Within LDA, Mo (space group Im-3m) (-0.8% biaxial strain in the (110) plane) is found to have a computed Eg of 0.00 eV. In the lab, unstrained Mo (Im-3m) shows a band gap of 0 eV (a metal, no gap).

C54 RuAl2 (at a pressure of 8 GPa) was studied in HSE06@PBE, where its computed Eg equals 0.56 eV. As measured, RuAl2 (Fddd) at ambient pressure has a band gap of 0.3 eV (polycrystal, 95% dense, Arrhenius fit of resistivity above 500 K).